MACE-MPA-0 (machine-learned potential) predicts that Pd6BiAs [R-3m, #166] ([0001] axis strained uniaxially by +1.5%) has an average volume per atom of 17.0 Å³ per atom.

r²SCAN predicts that CdGe2 [R-3m, #166] has an average volume per atom of 22.4 Å³ per atom.

r²SCAN gives rock-salt YP [Fm-3m, #225] an average volume per atom of 22.9 Å³ per atom. Experimentally, it has a volume of 22.69 Å³/atom (diffraction).

MACE-MPA-0 (machine-learned potential) gives Sc2Cd [I4/mmm] an average volume per atom of 23.4 Å³ per atom.

PBEsol predicts that Au3Cd [I4/mmm] (+1% uniaxial strain along [110]) has an average volume per atom of 17.5 Å³ per atom. As measured, unstrained Au3Cd (P4/mmm) has a volume of 17.46 Å³/atom (diffraction).

SevenNet-l3i5+D3(BJ) (machine-learned potential) predicts that GaScO3 [R3m] has an average volume per atom of 11.7 Å³ per atom.

PBEsol predicts that FeCo3Al2 [P4/mmm, #123] ([001] axis strained uniaxially by +1%) has an average volume per atom of 11.3 Å³ per atom.

r2SCAN+rVV10 predicts that GeSe2 [P63/mmc, #194] has an average volume per atom of 21.5 Å³ per atom.

PBEsol gives Zr2CoNi3Ge3 [Amm2, #38] an average volume per atom of 13.9 Å³ per atom.

mBEEF gives Nb2Fe3Ni [R-3m] (spins parallel) an average volume per atom of 12.8 Å³ per atom.

HSE06 predicts that ordered Mg0.25Cd0.25Hg0.5Se [I-42m, #121] has an average volume per atom of 28.6 Å³ per atom.

r²SCAN gives VCr4Mo2 [R-3m] an average volume per atom of 12.8 Å³ per atom.

rev-vdW-DF2 predicts that As4Se2S3 [C2/c, #15] ([100] axis strained uniaxially by -2.4%) has an average volume per atom of 24.7 Å³ per atom.

r²SCAN gives LiAgVF6 [P312, #149] an average volume per atom of 12.0 Å³ per atom.

PBEsol gives ZrPt5Co2 [I4/mmm] an average volume per atom of 14.5 Å³ per atom.

PET-OMat-S (machine-learned potential) gives Ti2MoCN2 [I4mm, #107] (8 GPa) an average volume per atom of 9.7 Å³ per atom.

PBEsol predicts that B4As3N [P-43m] has an average volume per atom of 11.4 Å³ per atom.

rVV10 predicts that C14H14N4S6 [P-1] has an average volume per atom of 11.5 Å³ per atom.

rVV10 gives C10H14O4Pt [P-1] an average volume per atom of 9.2 Å³ per atom. When C10H14O4Pt (P-1) is measured, the volume is 9.54 Å³/atom (200 K, diffraction).

r²SCAN predicts that Sr3Sb2O8 [R-3m] (-1% biaxial strain in the (0001) plane) has an average volume per atom of 15.6 Å³ per atom.

LDA gives CO2 [Pbcn, #60] (4.5 GPa) an average volume per atom of 10.4 Å³ per atom. Measurements on CO2 (Pa-3) at ambient pressure find a volume of 14.82 Å³/atom (150 K, diffraction).

PBEsol predicts that Sr2LaNbO6 [C2/m, #12] has an average volume per atom of 14.9 Å³ per atom.

PBEsol gives Ga3AlBP5 [R3m] an average volume per atom of 18.5 Å³ per atom.

PBEsol gives ReMoPBi3 [Cm] an average volume per atom of 21.0 Å³ per atom.

r²SCAN gives YIn3B4O12 [R32, #155] (16 GPa) an average volume per atom of 10.3 Å³ per atom.

PBEsol predicts that RbAlP [C2/m, #12] has an average volume per atom of 25.2 Å³ per atom.

PBEsol gives hexagonal LiO [P63/mmc] (-3% biaxial strain in the (10-10) plane) an average volume per atom of 7.6 Å³ per atom. In the lab, unstrained LiO (P63/mmc) shows a volume of 8.47 Å³/atom (diffraction).

r2SCAN+D3(BJ) predicts that C12H16Cl2AuN4O2 [P-1] (at 4 GPa) has an average volume per atom of 8.4 Å³ per atom.

PBEsol predicts that Ni2BiCuIn8 [P422, #89] has an average volume per atom of 21.0 Å³ per atom.

SevenNet-0 (machine-learned potential) predicts that Mn3Pt [P-4m2] (remark: doubtful) has an average volume per atom of 12.8 Å³ per atom. As measured, Mn3Pt (Pm-3m) has a volume of 14.08 Å³/atom (diffraction).

MACE-MPA-0 (machine-learned potential) gives Ta5Mn4Ni [P4/mmm] (+1% biaxial strain in the (001) plane) an average volume per atom of 14.5 Å³ per atom.

HSE06+D3 gives C17H22B10 [P-1, #2] (2 GPa) an average volume per atom of 8.1 Å³ per atom. Measurements on C17H22B10 (P-1) at ambient pressure find a volume of 9.63 Å³/atom (293 K, diffraction).